| Formula | Symmetry | measured | Theory | Result |
|---|---|---|---|---|
| PbBeF4 | P21 | - | HSE06+D3 | energy of formation -2.88 eV/atom |
| AuCOCl | Cmcm | - | HSE06+D3 | volume 21.4 Å³/atom |
| AgMn₂FeSe₄ | I4̄2m | - | r²SCAN | net moment 0.62 μB/atom |
| Li₅AlS₄ | P2₁/m | - | HSE | theoretical least direct gap 4.87 eV |
| Rb₂NiVF₆ | Fm3̄m | - | r2SCAN+U | net moment 0.50 μB/atom |
| Li5Mg4Hg | C2/m | - | r²SCAN | net moment 0.00 μB/atom |
| OsO₂ | C2/m | OsO2 (P42/mnm): volume = 10.75 Å³/atom (diffraction) | r²SCAN | volume 10.5 Å³/atom |
| Na₂SrSe₂ | P3̄m1 | - | DD-RSH-CAM with spin-orbit coupling | theoretical band gap 4.24 eV |
| BaBe₂N₂ | I4/mcm | - | r²SCAN | bulk modulus 105 GPa; shear modulus 64 GPa; Young's modulus 159 GPa |
| Fe2Hf3Ta2O13 | P1 | - | GGA-PBE | energy of formation -2.69 eV/atom |
| HfSiO4 | I41/amd | HfSiO4 (amorphous): band gap = 6.0 eV | DD-r2SCANH with spin-orbit coupling | theoretical band gap 8.61 eV |
| La3Os2O10 | C2/m | - | r²SCAN | density 8.04 g/cm³; energy above competing phases -47 meV/atom; cohesive energy 6.30 eV/atom |